- In2AlN2Sb (P3m1): PET-OMat-S (machine-learned potential) volume 18.9 Å³/atom
- BiSbS3 (C2): r²SCAN+D4 volume 26.2 Å³/atom
- Zr2AlN MAX phase: DFT-PBEsol bulk modulus 152 GPa
- ordered K0.5Rb0.5AlGeO4 (P3), +3% biaxial strain in the (0001) plane, other dimensions held: DFT-PBEsol calculated smallest direct gap 3.535 eV
- ordered ScIn0.5Ga0.5Se3 (R3), +3% biaxial strain in the (0001) plane: GLLB-SC calculated band gap 1.44 eV
- SnSi2Ge3 (Cc): DFT-r2SCAN volume 23.4 Å³/atom
- Ti2CN (Pmm2), -0.8% uniaxial strain along [010]: DFT-PBEsol density of states within about 0.2 eV of the Fermi level 0.753 states/eV per atom, mean Fermi velocity 2.337 10⁵ m/s, energy relative to the unstrained cell 0.800 meV/atom, uniaxial stress, positive in tension -3.299 GPa
- BaAl2HfO6 (P4/mmm): rSCAN mean electron effective mass 0.58 m_e
- Rb2LiCrF6 (Fm-3m): PBE+U net magnetic moment 0.30 μB/atom
- CuP2BiSe6 (P-31c), -0.75% uniaxial strain along [11-20]: PBE+D3(BJ) energy relative to the unstrained cell 0.232 meV/atom, uniaxial stress, positive in tension -0.396 GPa
- CdI2, nanosheet: SevenNet-0 (machine-learned potential) (remark: without LO-TO splitting) highest zone-center phonon frequency 117 cm-1
- ordered Si0.5Ge0.25Sn0.25 (P-4m2), +1% biaxial strain in the (001) plane: DFT (LDA) volume 23.8 Å³/atom
- Ag9InSbBi (P3m1): PET-OMAD-S (machine-learned potential) bulk modulus 92 GPa
- PbSi3C2Ge2 (P3m1): GFN1-xTB (tight binding) volume 17.3 Å³/atom
- Cs5Cl4I (P4/mmm): WC calculated smallest direct gap 4.104 eV
- Co3IrSiGe (Pm): SevenNet-0 (machine-learned potential) volume 12.1 Å³/atom
- MoTe2, nanosheet, -0.5% biaxial strain in its plane: DFT-r2SCAN lowest optical phonon at the zone centre (negative if imaginary) 117.7 cm⁻¹
- Cs2CdPbH6 (Fm-3m): PBEsol+D3 volume 16.4 Å³/atom
- KNa7Co2O6 (C2/m): DFT-r2SCAN largest spin moment on one atom 2.510 μB
- zinc-blende InP (F-43m), +2% uniaxial strain along [111], other dimensions held: PBE+D3(BJ) lowest optical phonon at the zone centre (negative if imaginary) 288.7 cm⁻¹
- S (Pm-3m): rSCAN (remark: doubtful) mean Fermi velocity 15.51 10⁵ m/s
- ordered Sc0.4In0.4Ga0.2N (R3m): DFT-r2SCAN (remark: doubtful: it includes the strain energy of another functional's geometry) formation energy -0.85 eV/atom
- L12 Fe3Pt (Pm-3m), -1.2% biaxial strain in the (001) plane: WC density of states within about 0.2 eV of the Fermi level 1.090 states/eV per atom, mean Fermi velocity 3.234 10⁵ m/s, spin polarisation near the Fermi level -49.83 %, largest spin moment on one atom 2.697 μB; vs observed: unstrained Fe3Pt (Cu3Au type, Pm-3m): ordered moment = 2.7 μB (for Fe, 4.2 K, atomically ordered)
- Sr2ZrPbO6 (Fm-3m): DFT-r2SCAN formation energy -2.69 eV/atom
- Tl2YAuCl6 (Fm-3m): PET-MAD-S 1.6 (machine-learned potential) (remark: without LO-TO splitting) highest zone-center phonon frequency 322 cm-1
- Fe5Co2Pd2Ni (Amm2): DFT-PBEsol lattice constant a 2.687 Å, lattice constant b 4.140 Å, lattice constant c 21.43 Å, density 9.317 g/cm³, mean distance to the nearest neighbour 2.427 Å, shortest distance from Co to its first shell of neighbours 2.326 Å
- InNaO (P4/mmm): RPBE (remark: doubtful) mean Fermi velocity 5.699 10⁵ m/s
- Mg5Zn2O7 (C2/m), +1.5% uniaxial strain along [010]: rigid-ion Morse (force field) volume 9.5 Å³/atom
- trigonal Te: DFT (LDA) (remark: doubtful) elastic constant C44 50.54 GPa, Poisson's ratio (Hill average) 0.240, longitudinal speed of sound in a polycrystal 3.347 km/s, transverse speed of sound in a polycrystal 1.958 km/s, elastic Debye temperature 205.8 K; vs observed: C44 = 31 GPa, Poisson's ratio = 0.33 (hexagonal), longitudinal speed of sound = 2610 m/s, or 2.61 km/s (hexagonal, 293 K), transverse speed of sound = 1.41 km/s (polycrystal, 98% dense, ultrasonic pulse-echo), Debye temperature = 153 K (low-temperature value)
- CuFeV4O12 (P-1): DFT-r2SCAN largest spin moment on one atom 3.718 μB
- ordered PbHgS1.5Se0.5 (P3m1), at 3 GPa: PET-OMat-S (machine-learned potential) volume 30.1 Å³/atom
- rhombohedral BaTiO3 (R3m), +1.5% uniaxial strain along [0001]: DFT-PBEsol (remark: doubtful) mean electron effective mass 1.05 m_e; vs observed: BaTiO3 (P4mm): electron mass = 6.5 m_e (n-type)